formula	symmetry	system	method	remark	result	measured
Sr2ZrRuO6	C2/m, monoclinic	-	DFT-PBE	-	lattice constant a 9.898 Å; lattice constant b 5.719 Å; lattice constant c 5.760 Å; density 5.792 g/cm³; mean distance to the nearest neighbour 2.125 Å; β of the conventional cell 125.4 °	-
Ag6Ti2MnF18	P-3m1, trigonal	-	PBE+U	-	lattice constant a 9.966 Å; lattice constant c 5.007 Å	-
Mg17Ho2Co4	I-42m, tetragonal	-	DFT-PBE	-	lattice constant a 9.861 Å; lattice constant c 9.846 Å	-
HfZr2Nb2N5	R3m	+0.5% uniaxial strain along [0001]	DFT (r2SCAN)	-	lattice constant a 3.181 Å; lattice constant c 39.14 Å; density 8.957 g/cm³; mean distance to the nearest neighbour 2.239 Å; shortest distance from Zr to its first shell of neighbours 2.256 Å; longest distance from Zr to its first shell of neighbours 2.310 Å	-
CdI2-type IrTe2	-	+3% biaxial strain parallel to (0001)	PBE+D3(BJ)	-	lattice constant a 4.057 Å; lattice constant c 5.133 Å; density 10.15 g/cm³; mean distance to the nearest neighbour 2.680 Å; shortest distance from Te to its first shell of neighbours 2.680 Å; longest distance from Te to its first shell of neighbours 2.680 Å	unstrained IrTe2 (P-3m1): density = 10.3 g/cm³ (X-ray density); unstrained IrTe2 (trigonal 1T (CdI2-type), P-3m1): a = 3.932, c = 5.397 Å (single crystal, 300 K, powder XRD)
Y6ScGaN8	C2/m, monoclinic	+0.5% strain applied along the [001] axis	DFT-PBE	-	lattice constant a 22.09 Å; lattice constant b 3.376 Å; lattice constant c 5.960 Å; density 5.713 g/cm³; mean distance to the nearest neighbour 2.358 Å; shortest distance from Y to its first shell of neighbours 2.371 Å	-
Ta2Nb4C3	C2/m, monoclinic	C2/m ordering, 50% unlike pairs	DFT (LDA)	-	lattice constant a 11.19 Å; lattice constant b 3.087 Å; lattice constant c 7.257 Å; density 10.51 g/cm³; mean distance to the nearest neighbour 2.164 Å; β of the conventional cell 103.9 °	-
Ti3HfCP3	R3m, rhombohedral	-	DFT-PBE	-	lattice constant a 3.423 Å; lattice constant c 34.83 Å; density 6.019 g/cm³; mean distance to the nearest neighbour 2.406 Å; shortest distance from P to its first shell of neighbours 2.445 Å; longest distance from P to its first shell of neighbours 2.584 Å	-
Al2Hf2O7	C2/m	-	DFT (r2SCAN)	doubtful	lattice constant a 7.487 Å	-
Ga2Al2GeO8	Cm, monoclinic	+1% strain applied along the [001] axis	DFT-PBEsol	-	lattice constant a 11.96 Å; lattice constant b 2.963 Å; lattice constant c 9.390 Å; density 4.803 g/cm³; mean distance to the nearest neighbour 1.831 Å; shortest distance from O to its first shell of neighbours 1.766 Å	-
ZrTe2	P-3m1, trigonal	+1.5% biaxial strain parallel to (0001)	PBE+D3(BJ)	-	lattice constant a 3.934 Å; lattice constant c 6.493 Å; density 6.612 g/cm³; mean distance to the nearest neighbour 2.896 Å; shortest distance from Te to its first shell of neighbours 2.896 Å; longest distance from Te to its first shell of neighbours 2.896 Å	unstrained ZrTe2 (CdI2 type, P-3m1): a = 3.94 Å; unstrained ZrTe2 (P-3m1): density = 6.38 g/cm³
WTe2	-	2D sheet	DFT-PBEsol	-	lattice constant a 3.428 Å; lattice constant b 6.240 Å; mean distance to the nearest neighbour 2.728 Å; height between the outermost atoms 4.158 Å	-